Simulation summary

formula & symmetry & case & theory & remark & result & lab value \\
\hline
Hg2 Mg3 Te6 Zn1 & P3m1 & - & PET-MAD-S 1.6 (machine-learned potential) & - & elastic constant C44 9.24 GPa & - \\
Al1 Ga1 In2 Sb4 & P-4m2 & - & PET-OMat-S+D3(BJ) (machine-learned potential) & - & elastic constant C44 29.11 GPa; Poisson's ratio (Hill average) 0.296; Vickers hardness (empirical estimate) 3.209 GPa; longitudinal speed of sound in a polycrystal 3.722 km/s; transverse speed of sound in a polycrystal 2.003 km/s; elastic Debye temperature 210.0 K & - \\
Co2Ni2Cu4Al7 & P3m1 & - & EAM (force field) & - & elastic constant C44 26.39 GPa; Poisson's ratio (Hill average) 0.393; longitudinal speed of sound in a polycrystal 5.122 km/s; transverse speed of sound in a polycrystal 2.147 km/s; elastic Debye temperature 292.4 K & - \\
Hf1 Y1 Zr2 & P3m1 & - & MACE-MPA-0 (machine-learned potential) & - & elastic constant C44 37.17 GPa & - \\
Mn1 N1 V1 & I-4m2 & - & MACE-MPA-0 (machine-learned potential) & - & elastic constant C44 67.75 GPa; Poisson's ratio (Hill average) 0.185; longitudinal speed of sound in a polycrystal 5.328 km/s; transverse speed of sound in a polycrystal 3.312 km/s; elastic Debye temperature 506.6 K & - \\
Ba2 O6 Pb1 Sn1 & P4/mmm & - & DFT (PBEsol) & doubtful & elastic constant C44 72.95 GPa; Poisson's ratio (Hill average) 0.239; longitudinal speed of sound in a polycrystal 5.493 km/s; transverse speed of sound in a polycrystal 3.217 km/s; elastic Debye temperature 430.8 K & - \\
As2 Sb2 Se1 Te5 & R3m & - & SevenNet-0+D3(BJ) (machine-learned potential) & - & elastic constant C44 11.40 GPa; Poisson's ratio (Hill average) 0.404; longitudinal speed of sound in a polycrystal 3.029 km/s; transverse speed of sound in a polycrystal 1.216 km/s; elastic Debye temperature 134.5 K & - \\
Al1 Cu4 Si1 & P-6m2 & - & SevenNet-0 (machine-learned potential) & - & elastic constant C44 1.02 GPa & - \\
Li1 Mg1 Sr4 & I422 & - & MACE-MPA-0 (machine-learned potential) & - & elastic constant C44 9.82 GPa & - \\
CdCoO2 & R3m & - & MACE-MPA-0 (machine-learned potential) & not the ground state & elastic constant C44 11.49 GPa; Poisson's ratio (Hill average) 0.412; longitudinal speed of sound in a polycrystal 4.966 km/s; transverse speed of sound in a polycrystal 1.917 km/s; elastic Debye temperature 265.9 K & - \\
Hg2 S7 Se1 Zn6 & P3m1 & - & SevenNet-0 (machine-learned potential) & - & elastic constant C44 20.01 GPa & - \\
ordered MgS0.5Se0.5 & P-4m2 & - & PET-OMAD-S (machine-learned potential) & - & elastic constant C44 20.53 GPa; Poisson's ratio (Hill average) 0.371; longitudinal speed of sound in a polycrystal 5.013 km/s; transverse speed of sound in a polycrystal 2.270 km/s; elastic Debye temperature 263.2 K & - \\
PtPdSi & I-4m2 & - & PET-OMat-S (machine-learned potential) & doubtful & elastic constant C44 43.09 GPa; Poisson's ratio (Hill average) 0.406; longitudinal speed of sound in a polycrystal 4.334 km/s; transverse speed of sound in a polycrystal 1.723 km/s; elastic Debye temperature 232.2 K & - \\
NbP & I41md & - & PET-MAD-S 1.6 (machine-learned potential) & - & elastic constant C44 98.21 GPa; Poisson's ratio (Hill average) 0.254; longitudinal speed of sound in a polycrystal 6.849 km/s; transverse speed of sound in a polycrystal 3.931 km/s; elastic Debye temperature 516.0 K & C44 109 GPa (tetragonal non-centrosymmetric, single crystal, 77 K, ultrasound pulse-echo) \\
rock-salt TaC & Fm-3m & - & r²SCAN+rVV10 & - & elastic constant C44 190.8 GPa & C44 190 GPa (B1, single crystal, neutron data) \\
Al1 Ga1 In2 P4 & P-42m & - & MACE-MPA-0 (machine-learned potential) & - & elastic constant C44 49.49 GPa; Poisson's ratio (Hill average) 0.296; Vickers hardness (empirical estimate) 5.759 GPa; longitudinal speed of sound in a polycrystal 5.773 km/s; transverse speed of sound in a polycrystal 3.106 km/s; elastic Debye temperature 359.7 K & - \\
As2 In3 P1 & P3m1 & - & DFT (PBE) & doubtful & elastic constant C44 22.92 GPa; Poisson's ratio (Hill average) 0.296; Vickers hardness (empirical estimate) 3.713 GPa; longitudinal speed of sound in a polycrystal 4.077 km/s; transverse speed of sound in a polycrystal 2.196 km/s; elastic Debye temperature 238.9 K & - \\
Cd4 Hg2 S5 Se1 & P3m1 & - & Stillinger-Weber (force field) & - & elastic constant C44 30.09 GPa; Poisson's ratio (Hill average) 0.273; longitudinal speed of sound in a polycrystal 4.232 km/s; transverse speed of sound in a polycrystal 2.366 km/s; elastic Debye temperature 266.8 K & - \\
C2 Si1 Ti1 & R3m & - & PET-OMat-S+D3(BJ) (machine-learned potential) & - & elastic constant C44 26.22 GPa & - \\
CaF2-type NiSi2 & - & - & DFT-LDA & - & elastic constant C44 78.44 GPa & - \\
Au & Fm-3m & - & rev-vdW-DF2 & - & elastic constant C44 30.69 GPa; Poisson's ratio (Hill average) 0.437; longitudinal speed of sound in a polycrystal 3.138 km/s; transverse speed of sound in a polycrystal 1.048 km/s; elastic Debye temperature 136.7 K & C44 42 GPa (fcc), Poisson's ratio 0.42 (fcc), longitudinal speed of sound 3.39 km/s, transverse speed of sound 1200 m/s, or 1.2 km/s (293 K, hard-drawn), Debye temperature 170 K (fcc) \\
Ag1 Al1 C2 O6 & R-3 & - & MACE-MPA-0 (machine-learned potential) & - & elastic constant C44 17.66 GPa; Poisson's ratio (Hill average) 0.315; longitudinal speed of sound in a polycrystal 5.815 km/s; transverse speed of sound in a polycrystal 3.020 km/s; elastic Debye temperature 455.6 K & - \\
C1 Hf2 N2 Zr1 & I4/mmm & - & PET-OMat-S (machine-learned potential) & - & elastic constant C44 135.4 GPa; Poisson's ratio (Hill average) 0.232; longitudinal speed of sound in a polycrystal 6.367 km/s; transverse speed of sound in a polycrystal 3.763 km/s; elastic Debye temperature 540.2 K & - \\
S & P3121 & - & PET-OMat-S (machine-learned potential) & - & elastic constant C44 0.83 GPa; Poisson's ratio (Hill average) 0.236 & S (amorphous, glassy): Poisson's ratio 0.379 (273 K) \\
Co1 Ni4 Pd2 Pt1 & P4mm & - & PET-OMat-S (machine-learned potential) & - & elastic constant C44 106.6 GPa; Poisson's ratio (Hill average) 0.316; longitudinal speed of sound in a polycrystal 4.995 km/s; transverse speed of sound in a polycrystal 2.590 km/s; elastic Debye temperature 370.5 K & - \\
Sn3 Te8 Ti1 & R-3m & - & SevenNet-0 (machine-learned potential) & - & elastic constant C44 2.34 GPa; Poisson's ratio (Hill average) 0.372; longitudinal speed of sound in a polycrystal 1.649 km/s; transverse speed of sound in a polycrystal 0.744 km/s; elastic Debye temperature 77.45 K & - \\
ordered AlAs0.8Sb0.2 & R3m & - & MACE-MPA-0+D3(BJ) (machine-learned potential) & - & elastic constant C44 28.81 GPa & - \\
Co5 Mn2 Pt3 & P3m1 & - & PET-OMat-S (machine-learned potential) & - & elastic constant C44 31.33 GPa; Poisson's ratio (Hill average) 0.333; longitudinal speed of sound in a polycrystal 4.537 km/s; transverse speed of sound in a polycrystal 2.272 km/s; elastic Debye temperature 326.1 K & - \\
Ge1 O2 & P4_12_12 & - & PET-MAD-S 1.6 (machine-learned potential) & - & elastic constant C44 46.34 GPa & - \\
hcp Hf & P6_3/mmc & - & PET-OMat-S (machine-learned potential) & - & elastic constant C44 52.52 GPa; Poisson's ratio (Hill average) 0.267; longitudinal speed of sound in a polycrystal 3.727 km/s; transverse speed of sound in a polycrystal 2.102 km/s; elastic Debye temperature 246.9 K & C44 55.7 GPa (single crystal, 300 K), Poisson's ratio 0.26 (hcp), longitudinal speed of sound 3671 m/s (hcp, 293 K), transverse speed of sound 2000 m/s (hcp), Debye temperature 252 K (compiled low-temperature limit) \\
Be1 Cd3 Hg3 S7 & R3m & - & PET-OMat-S (machine-learned potential) & - & elastic constant C44 15.62 GPa & - \\
ordered Mg0.75Cd0.25 & Pm-3m & in the unit cell of Mg3Tm & PBE+U & - & elastic constant C44 6.80 GPa; Poisson's ratio (Hill average) 0.288; longitudinal speed of sound in a polycrystal 2.872 km/s; transverse speed of sound in a polycrystal 1.568 km/s; elastic Debye temperature 173.7 K & unstrained Mg0.75Cd0.25 (P63/mmc): Debye temperature 290 K (calorimetric, low-temperature limit) \\